Simulation summary

Crystal & Symmetry & Case & Theory & Remark & Result & observed \\
\hline
PbGe$_{7}$ & P$\bar{4}$3m & - & DFT (LDA) & - & magnetic moment per atom 0.00 Bohr magnetons per atom & - \\
Cr$_{2}$Nb$_{2}$C$_{3}$(31$\bar{1}$) surface & C2/m & without spin polarization & DFT-PBEsol & - & work function 4.14 eV & - \\
In$_{3}$Sc$_{6}$O$_{2}$ & I4/mmm & - & r2SCAN+rVV10 & - & magnetic moment per atom 0.00 Bohr magnetons per atom & - \\
Ni$_{15}$Fe$_{2}$Y$_{2}$ & R$\bar{3}$m & - & DFT-r2SCAN & - & cell volume per atom 12.4 A^3/atom & - \\
AlLa$_{6}$Si$_{2}$ & Immm & - & DFT-r2SCAN & - & average energy of a set of vacancies 1.27 eV & - \\
AgCu$_{2}$Y$_{6}$ & Immm & - & DFT-r2SCAN & - & incompressibility 55 GPa & - \\
In$_{2}$Te & P$\bar{3}$m1 & point defect As$_\text{i}$ & r2SCAN+rVV10 & - & interstitial arsenic binding energy -0.97 eV; effective volume of one added arsenic atom 47.5 Å³; change in the cell's net magnetic moment due to a single arsenic interstitial 0.00 μB & - \\
Ag2ZnSiS4 & I-4 & - & DFT-r2SCAN & - & shear modulus G 19 GPa; E-modulus 53 GPa & - \\
GaMg$_{2}$PN$_{4}$ & Pc & - & vdW-DF-cx & - & cell volume per atom 11.1 A^3/atom & - \\
ordered W$_{0.5}$Mo$_{0.5}$O$_{2}$ & P$\bar{1}$ & - & DFT-HSE06 & - & calculated energy gap 0.00 eV & - \\
ordered K$_{0.5}$Na$_{0.5}$S & P6$_{3}$/mmc & - & DD-r2SCANH & - & calculated energy gap 3.59 eV & - \\
ZrW2O8 & C2/c & - & DFT-HSE06 & - & calculated direct gap E$_{g}$^dir 5.09 eV; theoretical density 6.79 g/cm^3; formation energy with respect to competing phases 36 meV/atom & ZrW2O8 (P213): optical gap = 4.0 eV (at an unstated temperature); ZrW2O8 (P213): density = 5.08 g/cm³ \\
YTa2N4 & Pnma & (101) surface & DFT-r2SCAN & - & surface energy σ 1.74 J/m² & - \\
BeNb$_{3}$C & Cmcm & - & DFT-r2SCAN & - & incompressibility 208 GPa & - \\
ordered MgSe$_{0.75}$S$_{0.25}$ & R3m & point defect Al$_\text{i}$ & a hydrogen-like model (on r2SCAN+rVV10's band mass) & a hydrogen-like estimate & donor CTL below the CB minimum 0.07 eV & - \\
orthorhombic VCrO$_{4}$ & - & - & r2SCAN+U & - & theoretical density 4.01 g/cm^3; formation energy with respect to competing phases -6 meV/atom & - \\
Al$_{3}$Hf$_{3}$C$_{5}$(0001) surface & P6$_{3}$/mmc & - & DFT-r2SCAN & - & surface energy σ 1.78 J/m² & - \\
Mg3SeS2 & Cc & - & r2SCAN+rVV10 & - & magnetic moment per atom 0.00 Bohr magnetons per atom & - \\
Ca3Ni6Ge2 & Im-3m & - & DFT-r2SCAN & the magnetic order is undecided & largest atomic magnetic moment 0.03 μB; μ$_{0M}$ 0.03 T; magnitude of the spin polarization at the Fermi level 4 % & - \\
cuspidine-type Ga$_{2}$Nd$_{4}$O$_{9}$ & - & - & DFT-HSE06 & 4f levels left out & calculated energy gap 5.18 eV & - \\
In2Ga4O9 & P-3c1 & - & DFT-HSE06 & - & calculated direct gap E$_{g}$^dir 3.78 eV; calculated band gap with SOC 3.71 eV & - \\
AlMoZr(100) surface & Amm2 & - & RPA, on RPBE's structures & - & adsorption energy of CO in the random phase approximation -2.00 eV & - \\
Ca$_{2}$N & R$\bar{3}$m & - & rev-vdW-DF2 & - & theoretical density 2.24 g/cm^3; formation energy with respect to competing phases -74 meV/atom; total DOS at the Fermi energy 0.31 per eV per atom & - \\
Ti2InN & P63/mmc & interstitial Ga & DFT-r2SCAN & - & interstitial gallium binding energy -4.55 eV; effective volume of one added gallium atom 24.3 Å³; change in the cell's net magnetic moment due to a single gallium interstitial 0.00 μB & - \\
MgZnSi2As4 & I-4 & Rh on Si's site & the study of a defect (r2SCAN, against HSE06's band edges) & - & E$_{form}$ (mid-gap Fermi level, growth conditions favoring the defect) 2.63 eV; defect formation energy at mid-gap on the lowest-energy site under the most favorable growth conditions 2.63 eV & - \\
HgAg$_{2}$GeTe$_{2}$S$_{2}$ & C2 & neutral point defect V$_\text{Te}$, Te-rich chemical potentials & r2SCAN+rVV10 & - & E$_{f}$ 1.51 eV & - \\
PdLaSb$_{2}$ & P4/nmm & compare: mixture & BEEF-vdW against the same mixture relaxed again & - & reaction energy for formation from competing phases with the BEEF-vdW functional -23 meV/atom & - \\
USb & Pm$\bar{3}$m & - & DFT-r2SCAN & - & incompressibility 82 GPa & bulk modulus = 84 GPa (8-coordinate, high-pressure phase) \\
La2InTe & P4/mmm & - & DFT-r2SCAN & - & cell volume per atom 31.3 A^3/atom & - \\
SnSr$_{2}$S$_{4}$(110) surface & Ama2 & - & DFT-r2SCAN & - & surface energy σ 0.36 J/m² & - \\
Rh$_{4}$Ti$_{3}$Li & R$\bar{3}$m & - & DFT-r2SCAN & - & theoretical density 8.26 g/cm^3; formation energy with respect to competing phases 8 meV/atom; cohesive energy (E$_{coh}$) 5.46 eV/atom; total DOS at the Fermi energy 0.73 per eV per atom & - \\
Hf$_{3}$B$_{3}$C(111) surface & Cmcm & - & DFT-r2SCAN & - & surface energy σ 2.46 J/m² & - \\